Computed values

* rhombohedral Mo1 Re1 (R-3m), pressure: 16 GPa: optB88-vdW theoretical band gap E<sub>g</sub> 0.00 eV; vs experiment: Mo1 Re1 (phase not stated) at ambient pressure: band gap = 0 eV (a metal, no gap)
* orthorhombic Co5 Fe3 (Pmm2): PBEsol electronic density of states near the Fermi level (within about 0.2 eV) 0.871 states/eV per atom, spin polarization P close to the Fermi level -66.55 %, highest spin magnetic moment among all atomic sites 2.757 μB
* tetragonal O6 Sn1 Sr2 Zr1 (P4/mcc): PBEsol theoretical band gap E<sub>g</sub> 3.38 eV
* Fe7Si4 (P-6m2): AM05 electronic density of states near the Fermi level (within about 0.4 eV) 0.927 states/eV per atom, spin polarization P close to the Fermi level -29.10 %, highest spin magnetic moment among all atomic sites 2.129 μB
* A15 trivanadium silicide (Pm-3n), +1% biaxial strain parallel to (111): r²SCAN unit-cell edge length a 4.692 Å, theoretical density 5.818 g/cc, mean nearest-neighbour (NN) spacing 2.415 Å, distance from silicon to the closest atom in its first coordination shell 2.622 Å, distance from silicon to the furthest atom in its first coordination sphere 2.624 Å, (111) out-of-plane strain -1.082 %; vs experiment: unstrained V3Si (A15, Pm-3n): density = 5.67 g/cm³ (fast-neutron irradiated, hydrostatic weighing); unstrained V3Si (Pm-3n): a = 4.71 Å
* Sc2Sb2SeS3Te2, sheet: PBEsol (remark: doubtful) CBM depth below vacuum 4.67 eV
* tetragonal Al2 Ir1 Pt1 (P4/mmm), (001) plane strained biaxially by +3%, remaining dimensions unchanged: SevenNet-0 (machine-learned potential) (remark: without LO-TO splitting) highest Γ-point phonon frequency 332 cm^-1
* CsScMn2F10 (Pmma): r²SCAN total magnetic moment per atom 0.57 μB per atom
* PdNi7Si8 (Pm), -0.5% biaxial strain in the (010) plane: PBE distance from silicon to the furthest atom in its first coordination sphere 2.793 Å, (010) out-of-plane strain 0.720 %
* tetragonal Nb1 O6 Sr2 Zr1 (P4/mmm): PBE theoretical density 5.412 g/cc, mean nearest-neighbour (NN) spacing 2.210 Å, unit-cell edge length a 5.825 Å, length of lattice vector c 4.118 Å, mean bond length between the Nb site and its 6 nearest neighbours 2.033 Å
* HfTi2Nb3N6 (C2/m), -2% uniaxial strain along [001]: SevenNet-0 (machine-learned potential) atomic volume 10.7 Å³ per atom
* α-Zr (P63/mmc): PET-OMat-S (machine-learned potential) lowest zone-center optical phonon frequency (negative if imaginary) 59.00 cm^-1